Calculated properties

La6IrO12 (space group R-3), +3% biaxial strain in the (0001) plane by r2SCAN => volume 16.6 A^3/atom
In2BSbAs2 (space group Imm2), -0.5% uniaxial strain along [100] by PET-MAD-S 1.6 (machine-learned potential) => volume 24.6 A^3/atom
AuGeSb (space group F-43m), +3% uniaxial strain along [110] by rev-vdW-DF2 => volume 23.8 A^3/atom
FeCoRuGe (space group R3m) by r2SCAN => volume 12.5 A^3/atom
TiPt2Al4 (space group R-3m), +1.5% biaxial strain in the (11-20) plane by r2SCAN => volume 16.0 A^3/atom
Sc2InN (space group R-3m), +2% uniaxial strain along [0001] by SevenNet-0 (machine-learned potential) => volume 17.5 A^3/atom
Ta3Mn8Hg (space group P3m1) by PBEsol => volume 12.7 A^3/atom
CO2 (space group C2/c) by r2SCAN+D3(BJ) (remark: doubtful) => volume 15.2 A^3/atom; vs expt.: CO2 (Pa-3): volume = 14.82 Å³/atom (150 K, diffraction)